DFT results

rigid-ion Morse (force field) gives Mg2TiGeO6 [R3] (remark: without LO-TO splitting) a highest phonon wavenumber at q = 0 (without LO–TO splitting) of 831 cm-1.

r2SCAN meta-GGA gives TiMoN [F222, #22] (remark: doubtful: the average over energy may be far from the value at the Fermi level itself, and can even change the other way) an average DOS within approximately ±0.4 eV of the Fermi level of 0.575 states/eV per atom.

DFT (PBE) predicts that Hf2GeSn [P3m1] has an average DOS within approximately ±0.2 eV of the Fermi level of 0.835 states/eV per atom and a mean magnitude of the group velocity on the Fermi surface of 4.871 10⁵ m/s.

PET-OMAD-S (machine-learned potential) predicts that VW₃Si₄ [Pmm2, #25] (remark: without LO-TO splitting) has a highest phonon wavenumber at q = 0 (without LO–TO splitting) of 444 cm-1.

MACE-MPA-0+D3(BJ) (machine-learned potential) predicts that ordered AlTe₀.₅Se₀.₅ [R3m, #160] has a bulk modulus B_0 of 30 GPa.

HSE06 hybrid DFT predicts that a sheet of NbSeI₂ has a calculated band gap of 1.38 eV.

DFT (PBEsol) gives TaNbO₅ [P2/m, #10] (-0.75% biaxial strain in the (001) plane) (remark: doubtful) a hole effective mass (harmonic mean over directions) of 2.029 m_e.

DFT (PBEsol) predicts that In₂NAs [P3m1, #156] (-1% biaxial strain in the (0001) plane) has a lattice constant a of 3.827 angstrom, a cell parameter along the c axis of 6.625 angstrom, a ρ of 6.296 g/cc, a nearest-neighbor distance averaged over all atoms of 2.286 angstrom, a shortest In–neighbor distance in the first coordination shell of 2.163 angstrom and a longest In bond length in the first coordination shell of 2.278 angstrom.

DFT-LDA gives a sheet of WPI (+3% biaxial strain in its plane) an E_strained − E_unstrained of 18.47 meV/atom and an avg. in-plane σ_2D (tension > 0) of 2.845 N/m.

PBE+D3(BJ) predicts that ScVBr₆ [P3̄1m, #162] has a magnetic moment of 0.25 μ_B/atom.

DFT (PBEsol) gives CuAl [P4/mmm, #123] a volume per atom of 12.9 A^3/atom. In the lab, CuAl (C2/m) shows a volume of 14.03 Å³/atom (diffraction).

r2SCAN meta-GGA gives WMo3N4 [C2/m] (+2.25% shear strain between [100] and [010]) a nearest-neighbor distance averaged over all atoms of 2.148 angstrom, a shortest Mo–neighbor distance in the first coordination shell of 2.146 angstrom and a longest Mo bond length in the first coordination shell of 2.220 angstrom.

PBE+D3(BJ) predicts that Cd₂PI [P3m1, #156] has a volume per atom of 31.3 A^3/atom.

DFT (PBE) predicts that Pd₆Ge₂Si [P6̄, #174] (+0.75% shear strain between [0001] and [11-20]) has a nearest-neighbor distance averaged over all atoms of 2.501 angstrom, a shortest Pd–neighbor distance in the first coordination shell of 2.445 angstrom and a longest Pd bond length in the first coordination shell of 3.252 angstrom.

PBE+D3(BJ) predicts that AlB₃N₄ [Imm2, #44] has a lattice constant a of 2.638 angstrom, a cell parameter along the b axis of 13.25 angstrom, a cell parameter along the c axis of 4.705 angstrom, a ρ of 2.330 g/cc, a nearest-neighbor distance averaged over all atoms of 1.499 angstrom and a shortest Al–neighbor distance in the first coordination shell of 1.661 angstrom.

PET-OMAD-S (machine-learned potential) gives anatase-type tin dioxide a bulk modulus B_0 of 151 GPa. Measurements on SnO2 (cassiterite (rutile structure), P42/mnm) find a bulk modulus of 212.3 GPa (298 K, adiabatic).